Computed values

We ran AM05 on trigonal Al$_2$VSbO$_8$ (space group P3m1) (2 + 2 superlattice) (remark: doubtful: it includes the strain energy of another functional's geometry) and found that its ΔH$_f$ is -2.16 eV/atom.
When Ga2AlInO6 (space group Cm) (1 + 1 superlattice) is calculated with LAK (remark: doubtful: it includes the strain energy of another functional's geometry), the ΔH$_f$ is -2.40 eV/atom.
We ran DFT-r2SCAN on SSe2TeZn4 (space group No. 156) (1 + 1 superlattice) and found that its ΔH$_f$ is -0.77 eV/atom.
When tetragonal Pt$_3$As (space group I4/mmm) is calculated with vdW-DF-C09 (remark: doubtful: it includes the strain energy of another functional's geometry), the ΔH$_f$ is 0.02 eV/atom.
We ran DFT-PBEsol on orthorhombic In$_2$PBr (space group Pmn2$_1$) and found that its ΔH$_f$ is -0.26 eV/atom.
We ran DFT-PBEsol on monoclinic PtPdTe$_2$Se$_2$ (space group P2/m) (1 + 1 superlattice) and found that its ΔH$_f$ is -0.37 eV/atom.
We ran PET-MAD-S 1.6 (machine-learned potential) on trigonal InGaSbBi (space group P3m1) (3 + 3 superlattice) and found that its ΔH$_f$ is -0.12 eV/atom.
Experimentally, AlFeCo2 (alloy, Pm-3m) has a formation enthalpy of -90 kJ/mol (298 K, high-temperature direct synthesis calorimetry). When tetragonal AlFeCo$_2$ (space group P4/mmm) is calculated with DFT-PBEsol, the ΔH$_f$ is -0.32 eV/atom.
When orthorhombic InGaNAs (space group Pmm2) is calculated with MACE-MPA-0 (machine-learned potential) (remark: doubtful: it relaxed to a cell whose proportions differ from the given one's by over 8%), the ΔH$_f$ is -0.05 eV/atom.
When tetragonal niobium monoarsenide (space group I4$_1$md) is calculated with DFT-PBE (remark: doubtful: it includes the strain energy of another functional's geometry), the ΔH$_f$ is -0.66 eV/atom.
When TaTiNb2C2 (space group P3m1) (1 + 1 superlattice) is calculated with SCAN, the ΔH$_f$ is -0.63 eV/atom.
We ran DFT-PBEsol on tetragonal rubidium niobate (space group P4mm) (remark: doubtful: it includes the strain energy of another functional's geometry) and found that its ΔH$_f$ is -2.63 eV/atom.
We ran PET-OMAD-S (machine-learned potential) on NaAsSe2 (space group Cm) and found that its ΔH$_f$ is -0.49 eV/atom.
We ran DFT-PBE on HfTiSi2 (space group P21/m) (remark: doubtful: it includes the strain energy of another functional's geometry) and found that its ΔH$_f$ is -0.78 eV/atom.
We ran DFT-PBE on rhombohedral PbSnSSe (space group R3m) and found that its ΔH$_f$ is -0.48 eV/atom.
We ran PET-OMAD-S (machine-learned potential) on Mg2Pt2TlHgSi2 (space group P3m1) (2 + 2 superlattice) and found that its ΔH$_f$ is -0.38 eV/atom.
We ran PBE+D3(BJ) on monoclinic VSnSe$_4$ (space group P2/m) and found that its ΔH$_f$ is -0.45 eV/atom.
We ran DFT-r2SCAN on ZrTaSi2 (space group Pmn21) (remark: doubtful: it includes the strain energy of another functional's geometry) and found that its ΔH$_f$ is -0.70 eV/atom.
When Al4IrNiCo2 (space group #123) (2 + 2 superlattice) is calculated with PET-OMat-S (machine-learned potential), the ΔH$_f$ is -0.69 eV/atom.
When orthorhombic InBAl$_2$Sb$_2$P$_2$ (space group Pmm2) is calculated with DFT-PBEsol, the ΔH$_f$ is 0.02 eV/atom.
When tetragonal In$_2$Ga$_2$Sb$_3$P (space group P$\bar{4}$2m) (2 + 2 superlattice) is calculated with PET-OMAD-S (machine-learned potential), the ΔH$_f$ is -0.10 eV/atom.
When cubic AgLi$_2$Sb (space group Fm$\bar{3}$m) is calculated with PET-MAD-S 1.6 (machine-learned potential) (remark: doubtful: the cell's symmetry or starting geometry may have kept it from a lower structure), the ΔH$_f$ is -0.44 eV/atom.
In experiments on PbTiO3 (P4mm), the formation enthalpy is -1145.2 kJ/mol (tetragonal, 298 K). When tetragonal lead titanium oxide is calculated with MACE-MPA-0+D3(BJ) (machine-learned potential), the ΔH$_f$ is -2.51 eV/atom.
We ran DFT-PBE on orthorhombic TaNbN$_2$ (space group Imm2) (1 + 1 superlattice) and found that its ΔH$_f$ is -1.14 eV/atom.
When trigonal HfSTe (space group P3m1) is calculated with PBE+D3(BJ), the ΔH$_f$ is -1.24 eV/atom.
Measurements on NiTe2 (P-3m1) find a formation enthalpy of -21 kcal/mol (298 K). We ran DFT-PBEsol on 1T-nickel ditelluride (space group P$\bar{3}$m1) and found that its ΔH$_f$ is -0.27 eV/atom.
When Zr4S4SeTe3 (space group Cm) is calculated with DFT-PBEsol, the ΔH$_f$ is -1.26 eV/atom.
When trigonal MnFeNi$_2$Ge$_2$ (space group P$\bar{3}$m1) (1 + 1 superlattice) is calculated with PET-OMat-S (machine-learned potential), the ΔH$_f$ is -0.20 eV/atom.
We ran PET-OMAD-S (machine-learned potential) on orthorhombic Si$_6$GeCSn$_4$ (space group Pmn2$_1$) (2 + 2 superlattice) and found that its ΔH$_f$ is 0.30 eV/atom.
We ran DFT-PBEsol on tetragonal HgAl$_2$S$_4$ (space group I$\bar{4}$) and found that its ΔH$_f$ is -0.84 eV/atom.
We ran DFT-PBE on Cs2CdPbBr6 (space group Fm-3m) (remark: doubtful: it includes the strain energy of another functional's geometry) and found that its ΔH$_f$ is -1.47 eV/atom.
When tetragonal InB$_2$P$_2$As (space group I$\bar{4}$m2) is calculated with SevenNet-0 (machine-learned potential), the ΔH$_f$ is -0.06 eV/atom.